Benchmark for Ti5Si3 (P63/mcm)

Band gap
- calculated, PBEsol: 0.00 eV
- calculated, rSCAN: 0.00 eV
- calculated, optB86b-vdW: 0.00 eV
- calculated, LAK: 0.00 eV
- calculated, WC: 0.00 eV
- calculated, r2SCAN: 0.00 eV
- calculated, r2SCAN+rVV10: 0.00 eV
- calculated, HSE06: 0.00 eV
- calculated, mBEEF: 0.00 eV
- calculated, AM05: 0.00 eV
- calculated, PBE: 0.00 eV
- calculated, PBE+rVV10L: 0.00 eV
- calculated, LDA: 0.00 eV
- expt.: 0 eV (metallic, no gap)

Lattice constant a
- calculated, RPBE: 7.519 Å
- calculated, r2SCAN-L: 7.436 Å
- calculated, LDA: 7.346 Å
- calculated, optB88-vdW: 7.467 Å
- calculated, PBE: 7.465 Å
- calculated, vdW-DF2: 7.563 Å
- calculated, B3LYP: 7.47 Å
- calculated, OFR2: 7.416 Å
- calculated, HSE06: 7.413 Å
- calculated, SCAN: 7.442 Å
- calculated, AM05: 7.4 Å
- calculated, PBEsol: 7.404 Å
- calculated, r2SCAN: 7.447 Å
- calculated, BEEF-vdW: 7.459 Å
- expt.: 7.47 Å (hP16)
- expt.: 7.448 Å (hexagonal)
- expt.: 7.452 Å
- expt.: 7.431 Å (Mn5Si3 type)

Density
- calculated, PBE: 4.34 g/cm³
- calculated, r2SCAN+rVV10: 4.41 g/cm³
- calculated, r2SCAN: 4.38 g/cm³
- calculated, LDA: 4.571 g/cm³
- calculated, PBEsol: 4.469 g/cm³
- expt.: 4.32 g/cm³ (pycnometry)
- expt.: 4.3 g/cm³
- expt.: 4.31 g/cm³ (hexagonal)

Volume
- calculated, r2SCAN: 15.33 Å³/atom
- calculated, PET-MAD-S 1.6 (machine-learned potential): 15.39 Å³/atom
- calculated, HSE06: 15.15 Å³/atom
- calculated, AM05: 14.99 Å³/atom
- calculated, PBE0: 15.11 Å³/atom
- calculated, PBE+D3: 14.83 Å³/atom
- calculated, LDA: 14.65 Å³/atom
- calculated, PET-OMATPES (a learned potential that was trained on r2SCAN), at its own relaxed structure and not DFT's: 15.33 Å³/atom
- calculated, r2SCAN+D3: 15.04 Å³/atom
- calculated, PBE: 15.49 Å³/atom
- calculated, r2SCAN0: 15.1 Å³/atom
- calculated, r2SCAN-L: 15.3 Å³/atom
- calculated, PBEsol: 15.04 Å³/atom
- calculated, B3LYP: 15.56 Å³/atom
- expt.: 15.57 Å³/atom (diffraction)

C66
- calculated, PBE0: 95.1 GPa
- calculated, r2SCAN: 91.8 GPa
- calculated, PBEsol: 89.5 GPa
- calculated, r2SCAN+D3: 96.5 GPa
- calculated, BEEF-vdW: 87.2 GPa
- calculated, HSE06+D3: 112 GPa
- calculated, revPBE+D3: 99.4 GPa
- calculated, vdW-DF2: 72.6 GPa
- calculated, LDA: 91.5 GPa
- calculated, B3LYP: 83.2 GPa
- calculated, PBE: 84.8 GPa
- calculated, OFR2: 90.5 GPa
- calculated, LAK: 96.3 GPa
- calculated, HSE06: 99 GPa
- expt.: 89.3 GPa (single crystal, rectangular parallelepiped resonance)

Shear modulus
- calculated, r2SCAN: 103 GPa
- calculated, PBE: 94 GPa
- calculated, revPBE: 91.7 GPa
- calculated, PBEsol: 100 GPa
- calculated, LDA: 102 GPa
- calculated, optB88-vdW: 89.5 GPa
- calculated, revPBE+D3: 111 GPa
- calculated, PBE0: 111 GPa
- calculated, RPBE: 90.8 GPa
- calculated, r2SCAN+D3: 107 GPa
- calculated, B3LYP: 95.7 GPa
- calculated, rVV10: 92.8 GPa
- calculated, HSE06: 111 GPa
- calculated, vdW-DF2: 79.7 GPa
- expt.: 96 GPa (single crystal, Hill average of elastic constants measured by resonance)